| Compound | Symmetry | System | lab value | Functional | Remark | Formation enthalpy [eV atom⁻¹] |
|---|---|---|---|---|---|---|
| AgPb$_4$O$_4$Cl | P4/n, #85 | sheet, 1 layer | - | MACE-MPA-0 (machine-learned potential) | doubtful: it includes the strain energy of another functional's geometry | -1.06 |
| GdEuO2 | R3m | - | - | MACE-MPA-0 (machine-learned potential) | - | -2.94 |
| GeSn$_5$N$_8$ | Pm, #6 | - | - | r2SCAN | doubtful: it includes the strain energy of another functional's geometry | 0.19 |
| FeI$_2$ | P$\bar{3}$m1, #164 | - | formation enthalpy -118 kJ/mol (at 298 K, by solution calorimetry) | LDA | not the ground state; doubtful: it includes the strain energy of another functional's geometry | -0.39 |
| MoIr3 | Pm-3m | - | - | PET-MAD-S 1.6 (machine-learned potential) | - | -0.28 |
| MnReS$_4$ | P$\bar{1}$, #2 | - | - | PBE | doubtful: it includes the strain energy of another functional's geometry | -0.53 |
| In$_2$AlGa$_3$Sb$_2$As$_4$ | C2, #5 | - | - | PET-OMAD-S+D3(BJ) (machine-learned potential) | - | -0.13 |
| Ga$_6$As$_5$Sb | R3, #146 | - | - | r²SCAN+D3(BJ) | doubtful: it includes the strain energy of another functional's geometry | -0.38 |